How well do first-principles methods describe Nb(S2)(P2S6) (Cmce)?

### Volume
| source | value | notes |
|---|---|---|
| r²SCAN+rVV10 | 25.55 Å³/atom | calculated |
| lab | 25.61 Å³/atom | diffraction |